Within HSE06, the (010) surface of In4GaP4As [Imm2] (6.2 Å film) is found to have a calculated smallest valence-to-conduction band gap at the same k-point of 1.398 eV. Within MACE-MPA-0 (machine-learned potential), Cd6Zn6S9Te2Se [P31m] is found to have a K0 of 51 GPa. Y replacing Nb in A15 niobium-germanium (1 in 24) was studied in r²SCAN, where its energy of substitution equals 1.23 eV. Within PBEsol, AgScP₂O₇ [C2, monoclinic] is found to have a unit-cell edge length a of 6.799 Å, a cell length b of 8.500 Å and a c of 4.674 Å. La2RhBi4 [P-4m2] was studied in rev-vdW-DF2, where its average DOS within approximately ±0.4 eV of the Fermi level equals 0.737 states/eV per atom. Within PBEsol, Nb3Te [Pm-3n] is found to have an average DOS within approximately ±0.4 eV of the Fermi level of 0.507 states/eV per atom. Within HSE06, InGa4N5 [Cm] is found to have a calculated largest gap near EF of 2.209 eV and a calculated HOMO-LUMO gap of 2.209 eV. When InGa4N5 (alloy, P63mc) is measured, the band gap is 2.58 eV (film, 51 nm, band-edge photoluminescence peak). Within PBEsol+D3, the (100) surface of InAl2Sb3 [C2] (20.0 Å film) is found to have an ionization potential (IP) of 4.61 eV. Within r²SCAN, CuKS(001) [Pnma, orthorhombic] (12.4 Å film) is found to have an electron affinity (EA) of 2.43 eV. Within DD-r2SCANH, a neutral I monovacancy (site 1 of 2) in CoI₃ [C2/m, monoclinic] (32-atom cell) (remark: doubtful: the run may have ended in a false, metastable or unconverged electronic or spin state) is found to have a calculated largest gap near EF of 1.122 eV, a calculated HOMO-LUMO gap of 1.122 eV and a largest local spin magnetic moment μ_spin of 1.676 Bohr magnetons. Within OFR2, NbLaBa₂O₆ [R3̄, rhombohedral] is found to have a calculated largest gap near EF of 3.268 eV and a calculated HOMO-LUMO gap of 3.268 eV. The (010) surface of Na2Li2NpO5 [Cm] (9.0 Å film) was studied in PBEsol, where its electron affinity (EA) equals 2.38 eV. CuBO₂ [I4̄2d, tetragonal] was studied in PBEsol, where its V/N equals 8.0 A^3/atom. Within HSEsol, a neutral interstitial N atom in AlGa₂Co₃ [P4/mmm, tetragonal] (24-atom cell) is found to have an average DOS within approximately ±0.4 eV of the Fermi level of 0.261 states/eV per atom, a spin polarisation in the vicinity of the Fermi level of 3.42 %, a net μ_spin per cell of 9.095 Bohr magnetons and a largest local spin magnetic moment μ_spin of 1.238 Bohr magnetons. Within PBEsol, neutral antisite Pt on the Nb sublattice (site 2 of 2) in a sheet of Nb₂SnPtS₈ (36-atom cell, from the pure elements) is found to have an energy of formation of 2.23 eV. Within PBEsol, CdBeSe₂ [Pna2₁, orthorhombic] is found to have a hole effective mass (harmonic mean over directions) of 0.370 mₑ, an isotropic shear modulus μ (Hill approximation) of 28.30 GPa, a VRH-averaged elastic modulus E of 73.99 GPa, a polycrystalline Poisson's ratio ν (Hill average) of 0.307 and a longitudinal sound velocity vl (polycrystalline) of 4.363 km s⁻¹. Within PBEsol, Co₂BaGe₂(100) [I4/mmm, tetragonal] (7.9 Å film) is found to have an E_vac − EF of 3.14 eV. Within LAK, Ag replacing Rh (site 1 of 2) in Rh₂Sr [P6₃/mmc, hexagonal] (12.5% Ag) is found to have an average DOS within approximately ±0.4 eV of the Fermi level of 0.873 states/eV per atom. ordered GaP₀.₆₂₅As₀.₃₇₅ [P3m1, trigonal] was studied in BEEF-vdW, where its calculated largest gap near EF equals 1.002 eV and its calculated HOMO-LUMO gap equals 1.002 eV. Neutral antisite Y on the Mg sublattice in Cu₄Sc₂YMg [R3̄m, rhombohedral] (32-atom cell) was studied in optPBE-vdW, where its average DOS within approximately ±0.4 eV of the Fermi level equals 0.714 states/eV per atom. Neutral antisite Nb on the Al sublattice in AlCr₃Nb₂ [R3̄m, rhombohedral] (24-atom cell, from the pure elements) was studied in HSE06 (remark: doubtful: it includes the strain energy of another functional's geometry), where its energy of formation equals 1.73 eV. Within PBEsol, AlPt₃Mg₂ [Cmmm, orthorhombic] is found to have a V/N of 15.0 A^3/atom. Within PBEsol, Bi replacing Sn (next to 1 Ge, 2 Si and 1 Sn) in ordered Sn₀.₄Ge₀.₂Si₀.₄ [P1̄, triclinic] (1 in 12) is found to have a unit-cell edge length a of 4.194 Å, a cell length b of 5.964 Å, a c of 11.01 Å, an avg. dopant–NN distance (4 neighbors) of 2.783 Å and a volumetric strain based on volume per atom of 1.093 %. Within PBEsol, OsRu₂P₁₂ [P1, triclinic] is found to have a K0 of 167 GPa. Within r2SCAN+SOC, neutral antisite Zr on the Nb sublattice in Al₂NbZr₃C₂ [P3m1, trigonal] (32-atom cell, from the pure elements) is found to have an energy of formation of -0.42 eV. Within LDA, Rh₃ZrGe₂(101̄0) [P6₃/mmc, hexagonal] (7.3 Å film) is found to have an average DOS within approximately ±0.2 eV of the Fermi level of 0.674 states/eV per atom. Within SevenNet-0 (machine-learned potential), O substituting for N (site 2 of 6) in HfZrTi4N6 [P3m1] (1 in 24) is found to have an energy of substitution of -1.28 eV. Within r2SCAN+D3(BJ)-ATM+SOC, Cu replacing Mg in AuMgCa₄ [F4̄3m, cubic] (1 in 4) is found to have an average DOS within approximately ±0.4 eV of the Fermi level of 0.834 states/eV per atom. Within DD-PBE0, a neutral interstitial N atom in lithium hexafluorohafnate (Li₂HfF₆) [P3̄1m, trigonal] (27-atom cell) (remark: doubtful: a missing or small moment may come from starting with too little spin, or none) is found to have a net μ_spin per cell of 1 Bohr magnetons and a largest local spin magnetic moment μ_spin of 0.659 Bohr magnetons. The (100) surface of Ta8Pd [I4/mmm] (14.4 Å film) was studied in HISS (remark: doubtful: it includes the strain energy of another functional's geometry), where its specific surface energy equals 3.51 J m⁻². Sc2Zn2Sn [P4/mbm] was studied in HSE06, where its average DOS within approximately ±0.4 eV of the Fermi level equals 0.343 states/eV per atom. Within BEEF-vdW, a neutral Sb monovacancy in Sn₃AuSb₂ [I4/mmm, tetragonal] (30-atom cell, from the pure elements) (remark: doubtful: it includes the strain energy of another functional's geometry) is found to have an energy of formation of 0.21 eV.